PET-OMat-S+D3(BJ) (machine-learned potential) run on cubic perovskite CaO3Ti finished: lowest zone-center optical phonon frequency (negative if imaginary) = -130.1 cm⁻¹
DFT (PBEsol) run on Sr2NiMoO6 in I4/m, +2% uniaxial strain along [100] finished: calculated electronic band gap = 0.43 eV; vs measured: Sr2NiMoO6 (I4/m): band gap = 2.1 eV (nanostructure, optical absorption)
r2SCAN meta-GGA run on AgIrO3 in Fd-3m (remark: doubtful: it includes the strain energy of another functional's geometry) finished: E_form = -0.58 eV per atom
PET-OMat-S+D3(BJ) (machine-learned potential) run on N8Si3Zr3 in R3 finished: shear modulus (VRH average) = 75.28 GPa, Hill Young's modulus EH = 194.4 GPa, second-order elastic constant C11 = 239.3 GPa, second-order elastic constant C12 = 99.03 GPa, second-order elastic constant C13 = 98.20 GPa, second-order elastic constant C33 = 343.4 GPa